[MACE-MPA-0 (machine-learned potential)] NbAg in P4/mmm: volume = 17.7 Å³ per atom
[MACE-MPA-0 (machine-learned potential)] Nb2Al3Co3 in P-4m2: c44 = 75.31 GPa, ν_VRH = 0.364
[rigid-ion Morse (force field)] rutile-type zirconium oxide, +3.6% biaxial strain in the (001) plane: E(ε) − E(0) = 43.55 meV atom⁻¹, ⟨σ_∥⟩ (tension positive) = 14.54 GPa
[PBE] zinc-blende aluminum monophosphide: volume = 21.1 Å³ per atom
[PBEsol] In2PAs in P3m1, -1.5% uniaxial strain along [0001], other dimensions held: E(ε) − E(0) = 2.279 meV atom⁻¹, uniaxial stress σ (positive in tension) = -1.817 GPa
[LDA] Zn2TeSe in R-3m: density of states within about 0.2 eV of the Fermi energy = 0.282 states/eV per atom, ⟨v_F⟩ = 6.351 10⁵ m/s
[PBE+D3(BJ)] MoSeTe in P-6m2, +2.25% uniaxial strain along [1-100] (remark: without LO-TO splitting): top zone-centre optical mode = 334 cm-1
[PBE] GeBiInTe4, nanosheet, +2.4% uniaxial strain along a shortest lattice vector: E(ε) − E(0) = 1.541 meV atom⁻¹, uniaxial stress (tension positive) = 1.036 N/m
[PBEsol] La4CuGaO8 in C2/m: volume = 13.8 Å³ per atom
[rigid-ion Morse (force field)] SnSiO4 in I41md, +1% uniaxial strain along [001], other dimensions held: E(ε) − E(0) = 1.687 meV atom⁻¹, uniaxial stress σ (positive in tension) = 5.187 GPa
[PBE] Ti2Mo2C3Si in P63/mmc: formation energy from the elements = -0.44 eV per atom
[PBE] LaCu2 in P6/mmm: density of states within about 0.2 eV of the Fermi energy = 0.618 states/eV per atom
[HSE06] SnClF (stannous chlorofluoride) in P63/mmc: calculated bandgap = 2.74 eV
[AM05] CsCl-type lithium auride: volume = 14.4 Å³ per atom
[PBEsol] wurtzite indium mononitride, +1.5% biaxial strain in the (0001) plane: E(ε) − E(0) = 4.936 meV atom⁻¹, ⟨σ_∥⟩ (tension positive) = 3.619 GPa
[rigid-ion Morse (force field)] Sr2ZrTiO6 in P4/mmm, at 10 GPa: lowest ω_opt(Γ) (< 0 if imaginary) = -119.3 cm-1
[LDA] Ti2CN in P-6m2: calculated bandgap = 0.00 eV
[WC] RuO2 in Fm-3m: calculated bandgap = 0.56 eV; vs expt.: RuO2 (rutile, P42/mnm): band gap = 0 eV (metallic, no gap)
[HSE06@PBE] InGa2AlO6 in R3: calculated min. direct gap = 4.051 eV
[PBEsol] ordered Cd0.5Zn0.5O in P3m1: lattice parameter a = 3.380 Å, c = 5.636 Å, ρ = 6.247 g/cm^3, mean NN distance = 2.018 Å, minimum first-shell coordination distance d_min of Cd = 2.161 Å, maximum distance from Cd to its first-shell neighbors = 2.197 Å
[rev-vdW-DF2] β-platinous iodide: volume = 31.9 Å³ per atom
[LDA] CdMg3S3Te in P3m1, +1% biaxial strain in the (0001) plane: orientationally averaged effective hole mass (harmonic average) = 0.430 m0
[PBE+D3(BJ)] GeSSe in P3m1: bulk modulus K = 39 GPa
[r2SCAN] pyrite platinum diphosphide, +3% biaxial strain in the (001) plane, other dimensions held: calculated bandgap = 0.95 eV
[PBEsol] Ba2ZrRuO6 in Fm-3m (remark: without LO-TO splitting): top zone-centre optical mode = 771 cm-1
[LDA] TaSbO5 in Pm, +0.8% biaxial strain in the (100) plane: lattice parameter a = 3.831 Å, b = 3.843 Å, c = 6.746 Å, ρ = 6.652 g/cm^3, mean NN distance = 1.922 Å, minimum first-shell coordination distance d_min of Sb = 1.922 Å
[rSCAN] ScGaN2 in P4/mmm, on the lattice of ScAlN2: calculated bandgap = 0.18 eV
[PBE] Li2TaNbO6 in R-3, -1.5% biaxial strain in the (0001) plane: lattice parameter a = 5.132 Å, c = 14.00 Å, ρ = 5.985 g/cm^3, mean NN distance = 1.975 Å, minimum first-shell coordination distance d_min of Ta = 1.995 Å, maximum distance from Ta to its first-shell neighbors = 1.995 Å
[PBEsol] Li6CS in P-6m2, -1.5% biaxial strain in the (0001) plane: ρ = 1.495 g/cm^3, lattice strain perpendicular to the (0001) planes = 0.190 %
[PBE] BaCd2P2 in P-3m1, -0.8% biaxial strain in the (0001) plane (remark: doubtful): ε_s = 23.7
[r2SCAN] WMoN2 in Imm2, -0.5% uniaxial strain along [100]: E(ε) − E(0) = 0.453 meV atom⁻¹, uniaxial stress σ (positive in tension) = -2.650 GPa
[HSE06@PBE] ordered Ga0.25Al0.75N in Pm, +2.25% biaxial strain in the (001) plane: calculated min. direct gap = 4.522 eV; vs expt.: Ga0.25Al0.75N (alloy, wurtzite, P63mc): band gap = 5.25 eV (film, 300 K, deep-UV photoluminescence)